r2SCAN meta-GGA predicts that Mg4Te3Se (space group P-43m) has a cell volume per atom of 31.7 Å3/atom.
vdW-DF2 gives Ag3Sb (space group P-6m2) (+2% biaxial strain in the (0001) plane) a cell volume per atom of 24.0 Å3/atom. When unstrained Ag3Sb (Pmm2) is measured, the volume is 18.69 Å³/atom (diffraction).
DFT (PBE) predicts that Ti2HfCN2 (space group Imm2, orthorhombic) has a cell volume per atom of 10.5 Å3/atom.
Stillinger-Weber (force field) predicts that Cd3SSeTe (space group P3m1, trigonal) (-1.5% biaxial strain in the (0001) plane) has a cell volume per atom of 28.0 Å3/atom.
DFT (PBE) predicts that TiTaO4 (space group P-4m2, tetragonal) has a cell volume per atom of 10.5 Å3/atom.
PBE+D4 gives ordered In0.5Ga0.5N (space group P-4m2, tetragonal) (+0.5% biaxial strain in the (001) plane) a cell volume per atom of 13.5 Å3/atom.
GFN1-xTB (tight binding) gives ZrMoS4 (space group P-6m2, hexagonal) (+2% biaxial strain in the (0001) plane) (remark: doubtful: it relaxed to a cell whose proportions differ from the given one's by over 8%) a cell volume per atom of 20.1 Å3/atom.
rev-vdW-DF2 predicts that InCuNiSn (space group Pmn2_1, orthorhombic) has a cell volume per atom of 17.5 Å3/atom.
PET-OMat-S (machine-learned potential) predicts that Fe2Pt3Mn3 (space group P-4m2) (remark: not the ground state) has a cell volume per atom of 13.7 Å3/atom.
PET-OMat-S (machine-learned potential) gives CoNiGeSi (space group Pmm2, orthorhombic) (remark: doubtful: it relaxed to a cell whose proportions differ from the given one's by over 8%) a cell volume per atom of 12.3 Å3/atom.
DFT (PBE) gives TaW4Nb3 (space group Cmmm) a cell volume per atom of 17.1 Å3/atom.
PET-OMat-S (machine-learned potential) predicts that Pt4SiGe (space group P-6m2) has a cell volume per atom of 15.6 Å3/atom.